DFT results

formula, space group, experimental value, method, result
Fe2Sc3B2N3, I4/mmm, -, r2SCAN, bare plasma frequency ω_pl 3.04 eV; root-mean-square Fermi velocity 3.89 ×10⁵ m/s; bulk resistivity × electron mean free path 22.6 ×10⁻¹⁶ Ω m²; smallest intraband plasma frequency 2.25 eV; maximum plasma frequency 3.37 eV; figure of merit ρλ along the optimal transport axis 18.5 ×10⁻¹⁶ Ω m²
Rb4Pb9, P2_1/m, volume = 40.26 Å³/atom (diffraction), r2SCAN, average volume per atom 42.5 Å^3/atom